Computed values

Measurements on ZrO2 (phase not stated) find an electron affinity of 2.5 eV.
Task: estimate the PBEsol result for the (100) surface of ZrO2 (space group Pca21) (10.5 Å film).
Answer: EA 3.80 eV

Task: estimate the r2SCAN result for the (110) surface plane of LaSO (space group #64) (10.9 Å thick film).
Answer: EA 1.60 eV

Task: estimate the PBE result for the (100) surface of SiGe (space group Pmma) (7.9 Å film, hydrogen-capped).
Answer: EA 3.33 eV

Q: What does SCAN give for the (100) surface plane of Ti2ZrHfO8 (space group #44) (10.1 Å thick film)?
A: The EA is 5.41 eV.

Q: What does HSE06 give for a nanosheet of BiScSb2Te6 (remark: doubtful)?
A: The EA is 3.88 eV.

When GeSe (Pnma) is measured, the electron affinity is 4.27 eV (ionisation energy less the band gap).
Q: What does HSE06@PBE give for a nanosheet of α-GeSe (1 monolayer)?
A: The EA is 3.14 eV.

Q: What does LDA give for the (001) surface plane of scheelite-type ThGeO4 (5.7 Å thick film)?
A: The EA is 3.25 eV.

Q: What does PBEsol give for the (010) surface plane of ZnCd2MgS4 (space group #8) (6.0 Å thick film)?
A: The EA is 3.74 eV.

When SnO2 (P42/mnm) is measured, the electron affinity is 4.8 eV.
Task: estimate the r2SCAN result for the (110) surface plane of rutile SnO2 (6.8 Å thick film).
Answer: EA 6.41 eV

Task: estimate the HSE06 result for the (11-20) surface plane of CuPt-type In0.5Ga0.5As (6.2 Å thick film).
Answer: EA 4.46 eV

Q: What does r2SCAN give for the (110) surface of TiSnS4 (space group Imma) (5.1 Å film)?
A: The EA is 5.16 eV.

In experiments on HfO2 (phase not stated), the electron affinity is 2.7 eV.
Task: estimate the HSE06@PBE result for the (100) surface plane of HfO2 (space group #137) (8.9 Å thick film).
Answer: EA 1.39 eV